Calculated properties

## CrSBr in Pmmn
rVV10 results
highest spin magnetic moment among all atomic sites: 2.693 μB
expt.: ordered moment = 3.09 μB (orthorhombic FeOCl-type, for Cr, 1.8 K, neutron powder diffraction)

## RbCrS2 in R3m, -2% biaxial strain in the (10-10) plane
PBEsol0 results
highest spin magnetic moment among all atomic sites: 2.995 μB
strain-induced change in total energy: 7.219 meV/atom
⟨σ∥⟩ (tension positive): -2.845 GPa

## MoTlOCl4 in C2, -0.75% (100) biaxial strain
optB86b-vdW+U results
highest spin magnetic moment among all atomic sites: 0.932 μB

## InGeCrF6 in P3, +1.5% axial strain along [11-20] at fixed cross-section
HSE06 results
highest spin magnetic moment among all atomic sites: 2.578 μB

## VTe2 in P-6m2
LDA+SOC results
highest spin magnetic moment among all atomic sites: 0.799 μB
magnitude of the largest atomic orbital magnetic moment: 0.012 μB

## MnSe in R-3m
HSE06 results
highest spin magnetic moment among all atomic sites: 4.575 μB

## MnSnF6 in Fm-3m
WC results
remark: not the ground state
highest spin magnetic moment among all atomic sites: 4.437 μB

## Ba2LaRuO6 in R-3, +2% axial strain along [11-20] at fixed cross-section
PBEsol results
remark: not the ground state
highest spin magnetic moment among all atomic sites: 1.671 μB
strain-induced change in total energy: 3.585 meV/atom
applied uniaxial stress (σ > 0 for tension): 3.756 GPa
expt.: unstrained Ba2LaRuO6 (P-1): ordered moment = 1.96 μB (powder, for Ru, neutron diffraction)

## ZrV2S4Se2 in P-3m1, -2.25% biaxial strain parallel to (0001), zero out-of-plane strain
HSE06 results
highest spin magnetic moment among all atomic sites: 1.269 μB

## Fr2MnI2Cl4 in I4/mmm, -1% biaxial strain in the (001) plane
HSE06 results
highest spin magnetic moment among all atomic sites: 3.484 μB
strain-induced change in total energy: 1.321 meV/atom
⟨σ∥⟩ (tension positive): 0.299 GPa

## GdTaO4 in P2/c, -1% (001) biaxial strain
HSE06 results
highest spin magnetic moment among all atomic sites: 6.940 μB
strain-induced change in total energy: 2.191 meV/atom
⟨σ∥⟩ (tension positive): -2.799 GPa

## FrRhF6 in R-3
r²SCAN results
highest spin magnetic moment among all atomic sites: 1.126 μB

## CaMnCr4Se8 in F-43m, -0.5% [111] uniaxial strain
HLE16 results
highest spin magnetic moment among all atomic sites: 4.521 μB

## GeCu2O4 in Fddd, +2% (110) biaxial strain
r2SCAN+D3(BJ)-ATM results
highest spin magnetic moment among all atomic sites: 0.682 μB
expt.: unstrained GeCu2O4 (I41/amd): ordered moment = 0.89 μB (for Cu, 2 K, neutron powder diffraction)

## LiMn2GaO4 in I-42m
PBEsol+SOC results
remark: not the ground state
highest spin magnetic moment among all atomic sites: 4.358 μB
magnitude of the largest atomic orbital magnetic moment: 0.001 μB

## Ba2SrMn2O8 in R-3m, +1.5% (0001) biaxial strain
optB88-vdW+U results
highest spin magnetic moment among all atomic sites: 1.852 μB

## VMoSSe3 in P3m1
r2SCAN+D3(BJ) results
highest spin magnetic moment among all atomic sites: 1.067 μB

## CaRuO4 in I41/a, +1% (001) biaxial strain
vdW-DF-cx results
highest spin magnetic moment among all atomic sites: 0.926 μB

## NaMoTl2F6 in Fm-3m, +2% (111) biaxial strain
r2SCAN+rVV10 results
highest spin magnetic moment among all atomic sites: 1.959 μB
strain-induced change in total energy: 2.662 meV/atom
⟨σ∥⟩ (tension positive): 1.348 GPa

## Ca2LaRuO6 in P-1
LDA results
remark: not the ground state
highest spin magnetic moment among all atomic sites: 1.910 μB

## YFeO3 in R-3c
r²SCAN results
highest spin magnetic moment among all atomic sites: 4.070 μB

## LaNiO4 in P-1, +2% uniaxial strain along [001], other dimensions held
HSE06 results
highest spin magnetic moment among all atomic sites: 0.906 μB
strain-induced change in total energy: 3.336 meV/atom
applied uniaxial stress (σ > 0 for tension): 4.147 GPa

## MgMn2Hg2Te5 in Imm2
PBEsol+SOC results
remark: not the ground state
highest spin magnetic moment among all atomic sites: 4.281 μB
magnitude of the largest atomic orbital magnetic moment: 0.028 μB

## RuAgBi2O6 in R3
HSE06 results
highest spin magnetic moment among all atomic sites: 1.714 μB